DFT results

Task: estimate the G0W0 with spin-orbit coupling result for Li₂Cd₃GeTe₃Se₂S (No. 1).
Answer: calculated energy band gap 1.94 eV

Task: estimate the r2SCAN meta-GGA result for HfTaPt₄ (No. 38).
Answer: calculated energy band gap 0.00 eV

Q: What does r2SCAN+rVV10 give for ThZrSe₆ (No. 6)?
A: The calculated energy band gap is 1.05 eV.

Task: estimate the HSE06 hybrid DFT result for Tl₂Cd₃Te₄ (No. 62).
Answer: calculated energy band gap 1.61 eV

Q: What does HSE06 hybrid DFT give for Te₈S (No. 5)?
A: The calculated energy band gap is 0.85 eV.

Q: What does r2SCAN meta-GGA give for Cs2GeO3 (C2/m)?
A: The calculated energy band gap is 4.14 eV.

Q: What does r2SCAN meta-GGA give for Mg₅ZrTa₂N₈ (No. 1)?
A: The calculated energy band gap is 1.74 eV.

Q: What does HSE06 hybrid DFT give for Ca₂V₂O₇ (No. 12)?
A: The calculated energy band gap is 4.78 eV.
As measured, Ca2V2O7 (P-1) has a band gap of 2.67 eV (powder, UV-visible absorption edge).

Task: estimate the HSE06 hybrid DFT result for GdAu₃O₆ (No. 164).
Answer: calculated energy band gap 3.13 eV

Task: estimate the HSE06 hybrid DFT result for Na4Li12In4GeTe12 (I23).
Answer: calculated energy band gap 1.89 eV

Q: What does HSE06 hybrid DFT give for HfTi₂O₆ (No. 60)?
A: The calculated energy band gap is 4.91 eV.

Task: estimate the HSE06 hybrid DFT result for HgGe₆SiSb₂ (No. 119).
Answer: calculated energy band gap 0.00 eV

Q: What does r2SCAN meta-GGA give for KBa₂CrNbReO₉ (No. 186)?
A: The calculated energy band gap is 0.00 eV.

Q: What does HSE06 hybrid DFT give for BaIn₂P₂ (No. 194)?
A: The calculated energy band gap is 0.79 eV.

Task: estimate the r2SCAN+rVV10 result for GeSiB5 (C2).
Answer: calculated energy band gap 1.33 eV

Task: estimate the r2SCANh result for Zn₁₀Si₉As₁₂P₄Te₄ (No. 82).
Answer: calculated energy band gap 1.96 eV